Computed values

PET-OMAD-S (machine-learned potential) predicts that orthorhombic HgBe3S2Se2 (Pmm2, #25) has a volume of 17.9 Å³/atom.
GGA-PBEsol predicts that orthorhombic Ca3SiO (Imma, #74) has a volume of 20.2 Å³/atom. Experiment gives Ca3SiO (Pnma) a volume of 20.98 Å³/atom (diffraction).